Computed values

DFT (r2SCAN) run on Ni3InPbS2 (space group R-3m, rhombohedral) finished: calculated band gap = 0.00 eV
r²SCAN+rVV10 run on nickel(II) selenate (NiSeO4) (space group Cmcm, orthorhombic) finished: volume = 11.4 Å³/atom; vs experimental value: volume = 11.58 Å³/atom (diffraction)
DFT (r2SCAN) run on Na2SrO2 (space group P-3m1, trigonal), elements: metals finished: energy of the cheapest swap of two unlike atoms = 1.22 eV
r²SCAN+rVV10 run on Ag5ScIn4S10 (space group I-42d, tetragonal) finished: energy of formation = -0.70 eV/atom
DFT (r2SCAN) run on indium(II) sulfide (InS) (space group Pnnm, orthorhombic) finished: volume = 25.0 Å³/atom; vs experimental value: volume = 23.29 Å³/atom (diffraction)
the study of doping limits (r²SCAN, against HSE06's band edges) run on tetragonal strontium tin oxide finished: n-type doping limit below the conduction-band bottom = -0.91 eV, p-type doping limit above the valence-band top = 1.03 eV
r²SCAN+rVV10 run on LuInSe2 (space group R-3m, rhombohedral) finished: net moment = 0.00 μB/atom
hybrid DFT (HSE06) run on Cs2SiP2 (space group Ibam, orthorhombic) finished: calculated band gap = 2.03 eV
DFT (r2SCAN) run on Mg4W13Ru12 (space group I-43m), (110) surface finished: surface energy = 2.64 J/m2
r²SCANh run on SmTiO2N (space group Pmc21, orthorhombic) (remark: 4f moments left out) finished: net moment = 0.00 μB/atom
DFT (r2SCAN) run on Ir3Sb3Te8 (space group Cmcm, orthorhombic) finished: energy above competing phases = 82 meV/atom, states at Fermi level = 0.22 per eV per atom
r²SCAN+rVV10 run on SrSiO3 (space group P212121) finished: net moment = 0.00 μB/atom